1. GaBrCl$_{2}$ (P1): r2SCAN+D3(BJ) (remark: without LO-TO splitting) highest phonon wavenumber at q = 0 (without LO–TO splitting) 302 cm⁻¹
2. Ba$_{2}$RuRhPb$_{2}$ (P$\bar{4}$m2): DFT-r2SCAN (remark: without LO-TO splitting) highest phonon wavenumber at q = 0 (without LO–TO splitting) 166 cm⁻¹
3. LaHS$_{2}$ (P2$_{1}$/m), -3% uniaxial strain along [100], other dimensions held: DFT-r2SCAN (remark: without LO-TO splitting) highest phonon wavenumber at q = 0 (without LO–TO splitting) 2679 cm⁻¹
4. TiZnBi (I4/mmm), +5.4% shear strain between [110] and [001]: PET-OMat-S (machine-learned potential) (remark: without LO-TO splitting) highest phonon wavenumber at q = 0 (without LO–TO splitting) 237 cm⁻¹
5. Ta$_{3}$Nb$_{4}$ (I4/mmm): PET-OMAD-S (machine-learned potential) (remark: without LO-TO splitting) highest phonon wavenumber at q = 0 (without LO–TO splitting) 193 cm⁻¹
6. BaSiF6 (R-3m), +1% uniaxial strain along [0001]: DFT (LDA) (remark: without LO-TO splitting) highest phonon wavenumber at q = 0 (without LO–TO splitting) 726 cm⁻¹
7. Cu$_{2}$ZnZrSe$_{4}$ (I$\bar{4}$): PET-OMAD-S (machine-learned potential) (remark: without LO-TO splitting) highest phonon wavenumber at q = 0 (without LO–TO splitting) 261 cm⁻¹
8. Pb$_{5}$SSe$_{3}$Te (I4mm), -2.25% uniaxial strain along [001]: DFT-HSE06 (remark: without LO-TO splitting) highest phonon wavenumber at q = 0 (without LO–TO splitting) 199 cm⁻¹
9. LiAg3 (Pm-3m): DFT-r2SCAN (remark: without LO-TO splitting) highest phonon wavenumber at q = 0 (without LO–TO splitting) 294 cm⁻¹
10. MoNbRuCu (P2/m): DFT-PBEsol (remark: without LO-TO splitting) highest phonon wavenumber at q = 0 (without LO–TO splitting) 250 cm⁻¹
11. TiNb$_{2}$CN$_{2}$ (Cm): DFT-PBEsol (remark: without LO-TO splitting) highest phonon wavenumber at q = 0 (without LO–TO splitting) 642 cm⁻¹
12. AuCN (aurous cyanide) (R3m): HSE06+D3 (remark: without LO-TO splitting) highest phonon wavenumber at q = 0 (without LO–TO splitting) 2334 cm⁻¹ [experiment: AuCN (P6mm): highest zone-centre phonon 2236 cm⁻¹ (powder, infrared spectroscopy)]